First-principles data

With r²SCAN, we obtain for GaAlAs2 in Cm a formation energy per atom of -0.53 eV/atom. Calculations on Sn3SiGe5C9 in P31m with SevenNet-0 (machine-learned potential) yield a formation energy per atom of 0.53 eV/atom. With r2SCAN+D3(BJ), we obtain for ZrTe5 in Cmcm a formation energy per atom of -0.57 eV/atom. Calculations on AgCs3O in P63/mmc with MACE-MPA-0 (machine-learned potential) yield a formation energy per atom of -0.65 eV/atom. With PET-OMat-S+D3(BJ) (machine-learned potential), we obtain for zinc-blende CdS in F-43m a formation energy per atom of -0.68 eV/atom. Experiment gives CdS (F-43m) a formation enthalpy of -148 kJ/mol, or -0.765 eV per atom (give or take 0.022, at 298 K, by oxide melt solution calorimetry). Calculations on SnS in Pnma with SCAN (remark: doubtful: it relaxed to a cell whose proportions differ from the given one's by over 8%) yield a formation energy per atom of -0.48 eV/atom. As measured, it has a formation enthalpy of -100 kJ/mol (298 K). Calculations on In2Al2As3Sb in Pm with PET-MAD-S 1.6 (machine-learned potential) yield a formation energy per atom of -0.39 eV/atom. Calculations on α-Pt2Si with PBEsol yield a formation energy per atom of -0.75 eV/atom. Experiment gives Pt2Si (I4/mmm) a formation enthalpy of -213 kJ/mol, or -0.737 eV/atom (298 K). With LDA, we obtain for IrCo3C in Pm-3m (remark: doubtful) a formation energy per atom of 0.26 eV/atom. Calculations on Cd12S9Te2Se in P31m with PBEsol yield a formation energy per atom of -0.55 eV/atom. Calculations on WRbCs3SeO6 in P3 with LDA yield a formation energy per atom of -1.87 eV/atom. Calculations on Al5PAs4 in R3m with r²SCAN (remark: doubtful: it includes the strain energy of another functional's geometry) yield a formation energy per atom of -0.65 eV/atom. With PBEsol, we obtain for Cd5Be in R32 a formation energy per atom of 0.23 eV/atom. With PBEsol, we obtain for V2CaAs2 in P-3m1 (remark: doubtful: it includes the strain energy of another functional's geometry) a formation energy per atom of -0.55 eV/atom. With PET-OMAD-S (machine-learned potential), we obtain for AgSb2AlSe5 in P3m1 (remark: doubtful: it includes the strain energy of another functional's geometry) a formation energy per atom of -0.33 eV/atom. With PBEsol, we obtain for In4GaBAl2Sb8 in Cm a formation energy per atom of 0.05 eV/atom. Calculations on Ge3Sn3N8 in P-6 with PET-OMat-S+D3(BJ) (machine-learned potential) yield a formation energy per atom of 0.01 eV/atom. With SCAN, we obtain for Sn6V6Y in P6/mmm (remark: doubtful: it includes the strain energy of another functional's geometry) a formation energy per atom of -0.31 eV/atom. Calculations on MgZn3Sn2O8 in Pm with r²SCAN (remark: doubtful: it includes the strain energy of another functional's geometry) yield a formation energy per atom of -1.87 eV/atom. Calculations on Cd3ZnSe2S2 in Pmm2 with PBEsol yield a formation energy per atom of -0.61 eV/atom. With PBEsol, we obtain for Ni3Co2 in Immm a formation energy per atom of 0.00 eV/atom. With revPBE, we obtain for CdHfO3 in C2/m a formation energy per atom of -2.35 eV/atom. Calculations on AlGaSb2 in Cm with PBE+D3 (remark: doubtful: it includes the strain energy of another functional's geometry) yield a formation energy per atom of -0.17 eV/atom. Calculations on a sheet of Sb2Se3 with PBE+D3 yield a formation energy per atom of -0.15 eV/atom.